First-principles data

Crystal & Symmetry & System & Functional & Remark & Result & measured \\
\hline
BaPt$_2$Ga$_2$ intermetallic & I4/mmm, No. 139 & substitutional K on the Ba site (KBa), on 1 of 5 sublattice sites & DFT (r2SCAN) & - & density of states within about 0.4 eV of the Fermi level 0.489 states/eV per atom & - \\
AlBP2 & Pmn21 & (100) surface, 15.5 Å film & SCAN+rVV10 & - & ionization potential 5.34 eV & - \\
vanadium telluride (V$_2$Te$_3$) & - & substitutional Bi on the Te site (Bi$_{Te}$) (site 1 of 3) in a sheet, 16.7% Bi-doped & optB88-vdW & - & density of states within about 0.4 eV of the Fermi level 0.634 states/eV per atom & - \\
niobium vanadium nitride (Nb$_4$VN$_5$) & P$\bar{6}$m2, No. 187 & substitutional O on the N site (O$_{N}$) (site 2 of 3), on 1 of 20 sublattice sites & hybrid DFT (HSE06) & - & density of states within about 0.4 eV of the Fermi level 0.069 states/eV per atom & - \\
monoclinic GaTe & C2/m & Sn substituting for Te (site 3 of 3), 1 in 18 & DFT (LDA) & doubtful: it includes the strain energy of another functional's geometry & substitution energy 2.01 eV & - \\
CaSiO$_3$ & Cmcm, No. 63 & - & MACE-MPA-0 (machine-learned potential) & - & formation energy -2.86 eV per atom & CaSiO3 (pseudo-wollastonite): formation enthalpy -377.4 kcal/mol \\
Al$_2$BP$_2$As(11$\bar{2}$0) surface & P3m1, No. 156 & 9.2 Å slab & hybrid DFT (HSE06) & - & calculated smallest direct gap 1.403 eV & - \\
rubidium neodymium sulfide (RbNdS$_2$) & R$\bar{3}$m, No. 166 & - & DFT-PBEsol & - & volume 28.0 Å³ per atom & volume 29.06 Å³/atom (293 K, diffraction) \\
BaTiPt & P4/nmm & (101) surface, 11.6 Å film & MS-PBEl & - & density of states within about 0.2 eV of the Fermi level 1.264 states/eV per atom & - \\
HfNb7Al2C6 & P3m1 & - & DFT (r2SCAN) & - & formation energy -0.72 eV per atom & - \\
cobalt telluride (CoTe) & P4/nmm, No. 129 & substitutional Cl on the Te site (ClTe), on 1 of 16 sublattice sites & MS1 & doubtful: it includes the strain energy of another functional's geometry & substitution energy 0.73 eV & - \\
gold tin antimonide (AuSnSb) & R3, No. 146 & - & DFT (r2SCAN) & - & lattice constant a 13.72 Å; lattice constant c 16.87 Å & - \\
barium silver gold antimonide (Ba$_2$AgAu$_4$Sb$_3$) & C222, No. 21 & substitutional Mg on the Au site (MgAu) (site 3 of 3), on 1 of 12 sublattice sites & DFT-PBEsol & - & density of states within about 0.4 eV of the Fermi level 0.335 states/eV per atom & - \\
Ag2HgGeSe4 & I-42m & (100) surface, 14.7 Å film & SevenNet-0 (machine-learned potential) & - & surface energy 0.26 J/m² & - \\
Mo$_3$Te$_2$Se$_4$ & Cm, No. 8 & - & HSE06+D3(BJ) & - & calculated band gap 1.26 eV & - \\
Sr$_3$Au$_4$Cu$_2$ intermetallic & C2/m, No. 12 & (110) face, 8.3 Å slab & DFT-PBEsol & - & density of states within about 0.2 eV of the Fermi level 0.376 states/eV per atom & - \\